TASK run on YbPdAs (space group P-62m), at 2 GPa (remark: doubtful: the pseudopotential, basis or grid may have caused an error) finished: density of states N(E) averaged over approximately EF ± 0.2 eV = 0.458 states/eV per atom
PBEsol run on Sr2CuFeO3Se (space group P4/nmm, tetragonal), using the Ca2CuFeO3Se cell parameters finished: magnetic moment = 0.52 μ_B/atom
LDA run on UPtSn (space group P-62m, hexagonal) finished: density of states N(E) averaged over approximately EF ± 0.2 eV = 2.587 states/eV per atom, near-EF spin polarization = 71.89 %, maximum local spin moment = 2.147 μ_B
LDA run on ordered In0.75Ga0.25Se0.75S0.25 (space group Cm, monoclinic), -2% biaxial strain parallel to (100) finished: direction-averaged hole mass mh (harmonic mean) = 0.275 mₑ
r²SCAN run on NiVO4 (space group P2/c, monoclinic) finished: density of states N(E) averaged over approximately EF ± 0.4 eV = 0.304 states/eV per atom, near-EF spin polarization = 79.73 %, maximum local spin moment = 0.931 μ_B
PBEsol run on ordered K0.75Na0.25NbO3 (space group Im-3m, cubic), -1.2% biaxial strain parallel to (111) finished: E_strained − E_unstrained = 4.026 meV per atom, mean in-plane stress σ∥ (positive = tensile) = -4.066 GPa
r²SCAN+D3(BJ) run on C4F12O5Sb2 (space group C2/c, monoclinic), pressurized to 3 GPa finished: average volume per atom = 11.9 Å^3/atom [experimental value: C4F12O5Sb2 (C2/c) at ambient pressure: volume 14.76 Å³/atom (diffraction)]
PBEsol run on Pb2SnHg2Te5 (space group R3m) finished: heat of formation = -0.22 eV per atom
LDA run on NpSi2 (space group C2/c, monoclinic), +3.6% strain along [010], no Poisson relaxation finished: density of states N(E) averaged over approximately EF ± 0.4 eV = 2.002 states/eV per atom, maximum local spin moment = 3.327 μ_B
PBEsol run on BaSrRhGe (space group R3m, rhombohedral), ε_biax = -3% in the (0001) plane, all other strains zero (remark: doubtful) finished: avg. Fermi velocity vF = 2.303 10⁵ m/s
rVV10 run on orthorhombic benzene (C6H6), +2.25% biaxial strain parallel to (010) (remark: doubtful) finished: electron band mass = 1.74 mₑ
r²SCAN run on SrLaScO4 (space group I4mm, tetragonal) finished: heat of formation = -3.55 eV per atom
r²SCAN run on Li2SiWO6 (space group R-3, rhombohedral), R-3 chemical order, 100% hetero-pairs finished: average volume per atom = 9.8 Å^3/atom
PBEsol run on Ag2TlFeS4 (space group I-4, tetragonal), using the Ag2TlInS4 cell parameters finished: magnetic moment = 0.50 μ_B/atom
PET-OMat-S (machine-learned potential) run on Nb3InC (space group Cmcm, orthorhombic) finished: minimum optical phonon frequency ω_min at the Γ point (imaginary modes negative) = 90.79 cm⁻¹
HSE06+D3(BJ) run on C20H8S2 (space group P21/c), at 4.5 GPa finished: theoretical energy gap = 2.50 eV
LDA (VWN) run on Pt2NiZn (space group Pmmm), no spin finished: theoretical energy gap = 0.00 eV
HSE06 run on Rb3MnCl5 (space group I4/mcm, tetragonal), using the Cs3MnCl5 cell parameters finished: magnetic moment = 0.56 μ_B/atom
revTPSS run on ZrMo3Se2Te6 (space group P3m1, trigonal) (remark: doubtful: it includes the strain energy of another functional's geometry) finished: heat of formation = -0.50 eV per atom
LDA run on WRuCoAl9 (space group R3, rhombohedral) finished: density of states N(E) averaged over approximately EF ± 0.4 eV = 0.395 states/eV per atom, near-EF spin polarization = -30.25 %, maximum local spin moment = 0.820 μ_B
r²SCAN run on AgCu2Bi4 (space group R-3m, rhombohedral), pressurized to 1.5 GPa finished: relative change in volume ΔV/V0 = -2.181 %
r²SCAN run on ordered Mg0.25Hg0.75Te (space group P-4m2, tetragonal) (remark: doubtful: the gap is so narrow that the bands may be inverted) finished: direction-averaged hole mass mh (harmonic mean) = 0.067 mₑ
HSE06@PBE run on Mg2ZnO3 (space group I4/mmm, tetragonal), +0.5% biaxial strain parallel to (100) finished: theoretical direct gap Eg,dir = 4.981 eV
PBEsol run on ordered KInI0.5Br2.5 (space group P1, triclinic) finished: heat of formation = -1.24 eV per atom